Computed values

BaAgAl3 (I4mm) by optB88-vdW -> density of states within about 0.2 eV of the Fermi level 0.457 states/eV per atom
SiS2-type beryllium chloride by r2SCAN+D3(BJ) -> calculated band gap 7.08 eV
ordered In0.5Al0.5P (P-4m2), under an applied pressure of 1 GPa by DFT (r2SCAN) -> lowest optical phonon at the zone centre (negative if imaginary) 62.82 cm⁻¹
TiGe (Pnma) by hybrid DFT (HSE06) -> volume 15.7 Å³ per atom
BaSnBiTaO6 (Cm) by hybrid DFT (HSE06) -> volume 16.3 Å³ per atom
lead(II) oxide (I4/m) by hybrid DFT (HSE06) -> calculated smallest direct gap 2.653 eV [lab value: PbO (P4/nmm): smallest direct gap 2.84 eV (300 K, optical absorption)]
Ga2B5As2Sb5 (R3m) by DFT (PBEsol) (remark: without LO-TO splitting) -> highest zone-center phonon frequency 623 cm⁻¹
Pb4CdS3Se2 (I4mm), +1.5% biaxial strain in the (110) plane by DFT (PBEsol) -> lowest optical phonon at the zone centre (negative if imaginary) -37.83 cm⁻¹
Zr3CuZn2 (P4/mmm) by hybrid DFT (HSE06) -> calculated band gap 0.00 eV
bismuth oxyselenide (I4/mmm) by hybrid DFT (HSE06) -> formation energy -0.90 eV per atom [lab value: formation enthalpy -438 kJ/mol (give or take 0.035, at 298 K, from decomposition pressures)]
Cu8Ga (I4/mmm) by PET-OMat-S (machine-learned potential) -> bulk modulus 134 GPa
Au3Zn2Al (Cmmm) by DFT-LDA -> density of states within about 0.2 eV of the Fermi level 0.231 states/eV per atom